Calculated properties

crystal; symmetry; method; remark; result; experimental value
trigonal AlPSiS; P3m1, No. 156; HLE16; -; "average electronic part of the relative permittivity 5.721; n_avg (long-wavelength limit, mean over directions) 2.392; birefringence n∥ − n⊥ relative to the optic axis -0.606"; -
tetragonal ordered In0.6Ga0.4P; I-4m2, No. 119; DFT (PBEsol); doubtful; "average electronic part of the relative permittivity 11.53; n_avg (long-wavelength limit, mean over directions) 3.395"; -
tetragonal NaAgGaBO4; I-4, No. 82; DFT (PBEsol); -; "average electronic part of the relative permittivity 3.974; n_avg (long-wavelength limit, mean over directions) 1.994"; -
rhombohedral CaB2SnO6; R-3, No. 148; r2SCAN+D3(BJ)-ATM; -; "average electronic part of the relative permittivity 3.092; n_avg (long-wavelength limit, mean over directions) 1.758; birefringence n∥ − n⊥ relative to the optic axis -0.121"; refractive index = 1.66 (at 589 nm, along c, mineral optical data), size of the birefringence = 0.118 (nordenskioldine)